Formula	Symmetry	Case	Functional	Remark	Average volume per atom [A^3/atom]	expt.
AuBe5-type LuCu5	-	(001) plane strained biaxially by -2%	PET-OMAD-S (machine-learned potential)	-	13.3	-
GST124 (GeSb2Te4)	No. 166	ε_[1-100] = -0.75%, uniaxial	PBEsol	-	28.8	-
MgCu2	Fd-3m	at 10 GPa	EAM (force field)	-	14.1	MgCu2 (Fd-3m) at ambient pressure: volume 14.42 Å³/atom (diffraction)
BaCaPb2O6 (barium calcium lead oxide)	No. 123	-	PBEsol	-	15.5	-
B2NSb	No. 187	-	r²SCAN+rVV10	-	15.6	-
L12 AgPt3	No. 221	-	PET-OMAD-S (machine-learned potential)	-	15.3	volume 14.83 Å³/atom (diffraction)
Ga2AlP3 (gallium aluminum phosphide)	No. 9	-	GFN1-xTB (tight binding)	-	22.1	-
MnHfO3 (manganese hafnium oxide)	No. 161	-	MACE-MPA-0 (machine-learned potential)	not the ground state	12.7	-
TiSnS4 (titanium tin sulfide)	No. 156	under 1.5 GPa pressure	LDA	-	19.3	-
GeSi2O6	C222	+2% biaxial strain in the (100) plane	rigid-ion Morse (force field)	-	15.2	-
intermetallic Ag2CuAl	No. 25	-	r2SCAN	-	15.2	-
K2BaSnO4	C2/m	-	SevenNet-l3i5+D3(BJ) (machine-learned potential)	-	17.4	-
HfTi2MoO8 (hafnium titanium molybdenum oxide)	No. 44	-	PBEsol	-	11.1	-
intermetallic Pd3Ag	No. 139	-	PBEsol	-	15.0	-
intermetallic NiAg2Cu4	No. 107	(001) plane strained biaxially by -3%	PET-OMat-S (machine-learned potential)	-	13.3	-
AlB3N4	No. 25	under 2 GPa pressure	LDA	-	9.5	-
Ba2SnTiO6 (barium tin titanium oxide)	No. 225	-	rigid-ion Morse (force field)	-	13.4	-
Ti3PtSi4	Pm	+1.6% biaxial strain in the (001) plane	MACE-MPA-0 (machine-learned potential)	-	14.7	-
cubic perovskite potassium tin iodide	No. 221	-	PBEsol	-	46.3	-
LaRu3As2	P6/mmm	+1.6% biaxial strain in the (0001) plane	MACE-MPA-0 (machine-learned potential)	-	18.2	-
barium indium niobate (Ba2InNbO6)	No. 123	-	PET-MAD-S 1.6 (machine-learned potential)	-	14.4	-
MgZnO2	Pm	-0.75% biaxial strain in the (001) plane	MACE-MPA-0+D3(BJ) (machine-learned potential)	-	11.9	-
GeTiO3	No. 221	-	PBE	-	11.7	-
strontium magnesium tungstate (Sr2MgWO6)	No. 87	(001) plane strained biaxially by -2%	r2SCAN	-	12.1	-
Ga5P2As2Sb	R3m	-3% biaxial strain in the (0001) plane	PET-OMAD-S (machine-learned potential)	-	21.7	-
SnSi2O6	No. 5	ε_[100] = -3%, uniaxial	PBEsol	-	13.9	-
KLaSn2O6 (potassium lanthanum tin oxide)	No. 123	(001) plane strained biaxially by +0.8%	PBEsol	-	13.6	-
intermetallic HgGa3	No. 194	-	SevenNet-0 (machine-learned potential)	doubtful: it relaxed to a cell whose proportions differ from the given one's by over 8%	21.1	-
zinc-blende Sn0.5Ge0.5	-	under 4 GPa pressure	MACE-MPA-0 (machine-learned potential)	-	26.9	-
ordered Ge0.25Si0.75	No. 31	-	Tersoff (force field)	-	20.6	-
nickel (Ni)	No. 229	-	SCAN	-	10.5	Ni (Fm-3m): volume 10.94 Å³/atom (293 K, diffraction)
Y2TaNbO8	C2	-	r2SCAN	-	12.3	-